Computed values

| Compound | Symmetry | Functional | Result | experimental value |
|---|---|---|---|---|
| CsRb2Au7 | Amm2 | r2SCAN, from the optical spectrum | Drude plasma frequency 3.18 eV | - |
| Co2Al (0001) | No. 164 | r²SCAN | work function 4.17 eV | - |
| Cd2ZnS3 | Imm2 | HSE06 | computed smallest direct band-gap energy Eg,dir 2.37 eV; computed band-gap energy (incl. SOC) 2.36 eV | - |
| hexagonal BaTiO3 | - | r2SCANh | average volume per atom 13.1 A^3/atom | volume 13.21 Å³/atom (296 K, diffraction) |